First-principles data

According to SevenNet-l3i5 (machine-learned potential), alpha-Bi2Pd (C2/m) has an average volume per atom of 26.1 A^3/atom. In the lab, it shows a volume of 24.95 Å³/atom (diffraction).

According to DFT (PBEsol), YInGaAlN4 (Cm) has an average volume per atom of 13.7 A^3/atom.

At the SevenNet-0 (machine-learned potential) level, V2TaMoO8 (Cm, no. 8) shows an average volume per atom of 13.4 A^3/atom.

At the PBEsol+U level, TiGe2O6 (C2, no. 5) shows an average volume per atom of 15.2 A^3/atom.

According to rSCAN, In3Al (Pm-3m, no. 221) has an average volume per atom of 24.1 A^3/atom.

At the DFT (PBE) level, CdBe3S2Te2 (R3m, no. 160) shows an average volume per atom of 21.4 A^3/atom.

At the rev-vdW-DF2 level, zinc-blende GaAs (F-43m) shows an average volume per atom of 23.8 A^3/atom. Experiment gives it a volume of 22.59 Å³/atom (diffraction).

According to PET-MAD-S 1.6 (machine-learned potential), SnPbSSe (R3m, no. 160) has an average volume per atom of 27.1 A^3/atom.

According to DFT (PBE), Ga2AsBi (P3m1, no. 156) has an average volume per atom of 28.5 A^3/atom.

At the DFT (PBEsol) level, δ-Ni2Si shows an average volume per atom of 10.6 A^3/atom. Measurements on it find a volume of 10.87 Å³/atom (diffraction).

According to SevenNet-0 (machine-learned potential), fcc In has an average volume per atom of 27.7 A^3/atom. When In (I4/mmm) is measured, the volume is 25.49 Å³/atom (diffraction).

According to r2SCAN meta-GGA, CeO2 (I41/amd) has an average volume per atom of 18.0 A^3/atom. When CeO2 (Fm-3m) is measured, the volume is 13.20 Å³/atom (diffraction).

At the r2SCAN meta-GGA level, Ge2Sc2SeTe4 (Cm, no. 8) shows an average volume per atom of 28.5 A^3/atom.

According to SevenNet-l3i5 (machine-learned potential), HfGeZrTiO8 (P2, no. 3) has an average volume per atom of 12.9 A^3/atom.

According to rev-vdW-DF2, 1T-TiSe2 has an average volume per atom of 21.4 A^3/atom. In the lab, TiSe2 (P-3m1) shows a volume of 21.60 Å³/atom (diffraction).

According to DFT-LDA, GaAl7 (R-3m) has an average volume per atom of 15.9 A^3/atom.

At the r2SCAN+D3(BJ) level, Ga2In2Te2SeS (Cm, no. 8) shows an average volume per atom of 29.2 A^3/atom.

At the TPSS level, NbLi3S4 (P-43m, no. 215) shows an average volume per atom of 28.8 A^3/atom.

According to LDA+U, SnTiZr2O8 (I-4m2, no. 119) has an average volume per atom of 12.5 A^3/atom.

According to PET-MAD-S 1.6 (machine-learned potential), GaAlN2 (P3m1, no. 156) has an average volume per atom of 10.9 A^3/atom.

At the DFT (PBEsol) level, TiZrSi2 (Pmn2_1, no. 31) shows an average volume per atom of 15.9 A^3/atom.

At the EAM (force field) level, Mo (Im-3m) shows an average volume per atom of 15.6 A^3/atom. When it is measured, the volume is 15.59 Å³/atom (diffraction).

At the MACE-MPA-0 (machine-learned potential) level, SnZn4GeSi2N8 (P1, no. 1) shows an average volume per atom of 11.7 A^3/atom.

At the PET-OMAD-S (machine-learned potential) level, SnSi2Ge3 (Cmc2_1, no. 36) shows an average volume per atom of 23.3 A^3/atom.

According to DFT-LDA, wurtzite CdTe has an average volume per atom of 33.1 A^3/atom. When CdTe (F-43m) is measured, the volume is 34.01 Å³/atom (diffraction).

According to MACE-MPA-0 (machine-learned potential), zircon-type VYO4 has an average volume per atom of 13.9 A^3/atom. When VYO4 (I41/amd) is measured, the volume is 13.28 Å³/atom (diffraction).

At the PET-OMAD-S+D3(BJ) (machine-learned potential) level, Mo5Se7Te3 (Cm, no. 8) shows an average volume per atom of 20.0 A^3/atom.

According to DFT (PBE), Si3CSn2 (Imm2, no. 44) has an average volume per atom of 21.2 A^3/atom.

At the DFT (PBE) level, LiAg2Au (Fmmm) shows an average volume per atom of 17.1 A^3/atom.

At the MACE-MPA-0 (machine-learned potential) level, rutile TiO2 (P42/mnm) shows an average volume per atom of 10.7 A^3/atom. In experiments on TiO2 (P42/mnm), the volume is 10.40 Å³/atom (diffraction).

At the DFT (PBE) level, FeRu (Pm-3m, no. 221) shows an average volume per atom of 13.0 A^3/atom.

According to GFN1-xTB (tight binding), BAl3P4 (Cc, no. 9) has an average volume per atom of 19.0 A^3/atom.